Computed values

TaSbO4 (space group C2/c) by r2SCAN+rVV10 => volume per atom 12.9 Å³ per atom [experiment: TaSbO4 (Pnna): volume 13.37 Å³/atom (diffraction)]
TlPbI3 (thallium lead iodide) (space group Cmcm) by rev-vdW-DF2 => volume per atom 41.1 Å³ per atom [experiment: volume 40.81 Å³/atom (diffraction)]
Ir2ZnAl (space group P4/mmm) by PBEsol => volume per atom 13.3 Å³ per atom
RbKPtBi2 (space group Cmcm) by r2SCAN+rVV10 => volume per atom 34.5 Å³ per atom
Hg2GeSe2S2 (space group C2) by r²SCAN => volume per atom 25.6 Å³ per atom
RbScO2 (space group P63/mmc) by r²SCAN => volume per atom 14.6 Å³ per atom [experiment: volume 14.63 Å³/atom (diffraction)]
Sr2ZrTeO6 (space group R-3) by r²SCAN => volume per atom 14.5 Å³ per atom
CsCdSb(SO4)3 (space group P63) by PBEsol => volume per atom 16.6 Å³ per atom
TlBiSb (space group P-6m2) by r²SCAN => volume per atom 30.6 Å³ per atom
K3TaO4 (space group P-62m) by r²SCAN => volume per atom 18.2 Å³ per atom
CuAl3 (space group P4/mmm) by r2SCAN+rVV10 => volume per atom 14.5 Å³ per atom
ScAlCO (space group R-3m) by r²SCAN => volume per atom 11.6 Å³ per atom [experiment: volume 11.55 Å³/atom (293 K, diffraction)]
1T-hafnium disulfide by HSE06+D3 => volume per atom 21.3 Å³ per atom
Bi2Sn2Te5 (space group P-3m1) by r2SCAN+rVV10 => volume per atom 33.5 Å³ per atom
K2WS4 (space group Pnma) by r2SCAN+rVV10 => volume per atom 27.6 Å³ per atom
Li2ZrTe3 (space group C2/m) by r²SCAN => volume per atom 26.3 Å³ per atom